Computed values

With MACE-MPA-0 (machine-learned potential), we obtain for HfZr2S6 (space group P-3m1) a bulk elastic modulus of 85 GPa.

Calculations on ScAlO3 (scandium orthoaluminate) (space group R-3c) with GW (G₀W₀@PBEsol) yield a theoretical band gap of 6.42 eV.

Calculations on CuCoTiO4 (space group Imma) ((001) plane strained biaxially by -0.5%) with PBEsol yield a strain-induced change in total energy of 0.471 meV per atom and a mean in-plane stress (negative in compression) of -1.322 GPa.

Calculations on NbGa3 (space group I4/mmm) with r²SCAN yield a lowest q = 0 optical phonon frequency ν_opt (minus sign if imaginary) of 86.08 1/cm.

Calculations on ordered Sn0.2Si0.8C (space group P3m1) with PBE yield a directionally averaged hole effective mass (harmonic mean) of 0.607 m_e.

Calculations on SnSSe (space group P63mc) (+0.75% biaxial strain in the (0001) plane) with r2SCAN+D3(BJ) yield a theoretical minimum direct band gap of 1.208 eV.

Calculations on a sheet of SnS2 (+1% uniaxial strain along a shortest lattice vector) with PBEsol yield a lowest q = 0 optical phonon frequency ν_opt (minus sign if imaginary) of 193.4 1/cm.

Calculations on K2NiF4-type dipotassium manganese tetrafluoride with rev-vdW-DF2+U yield a largest atomic spin magnetic moment of 4.637 Bohr magnetons. Measurements on it find an ordered moment of 4.54 μB (K2NiF4 type, single crystal, for Mn, 4.2 K, neutron scattering).

With MACE-MPA-0 (machine-learned potential), we obtain for Ca2CuSbO4 (space group P4/mmm) a Voigt–Reuss–Hill shear modulus of 36.88 GPa, a Hill Young's modulus EH of 97.64 GPa, an elastic stiffness constant C11 of 245.5 GPa, an elastic stiffness constant C12 of 113.2 GPa, an elastic stiffness constant C13 of 26.73 GPa and an elastic stiffness constant C33 of 110.5 GPa.

Calculations on HfNbSi4 (space group Amm2) with WC yield a theoretical band gap of 0.00 eV.

With SevenNet-l3i5 (machine-learned potential), we obtain for Sn2ZrPbO6 (space group P4/mmm) a lowest q = 0 optical phonon frequency ν_opt (minus sign if imaginary) of -223.2 1/cm.

Calculations on CuSnO3 (copper(II) stannate) (space group R-3) (using the MnSnO3 cell parameters) with PBE yield a near-Fermi-level density of states (DOS, window half-width ≈ 0.2 eV) of 0.888 states/eV per atom and a largest atomic spin magnetic moment of 0.575 Bohr magnetons.

With rVV10, we obtain for GeCr2SiTe6 (space group R3) an electron effective mass m* of 0.92 m_e.

Calculations on tetragonal zirconium oxide with PBE yield a mean atomic volume of 11.5 Å^3/atom. As measured, it has a volume of 11.16 Å³/atom (diffraction).

Calculations on WMo3O12 (space group Pm) (+2.4% uniaxial strain along [100]) with rev-vdW-DF2 yield a length of lattice vector a of 3.962 Å, a lattice parameter b of 3.708 Å, a lattice constant c of 14.01 Å, a crystal density of 5.356 g/cm^3, an average nearest-neighbor distance ⟨dNN⟩ of 1.776 Å and a minimum distance from W to its nearest neighbors of 1.712 Å.

With r²SCAN, we obtain for AuInSe2 (space group P3m1) (remark: doubtful) a mean carrier speed at the Fermi energy of 3.901 10⁵ m/s.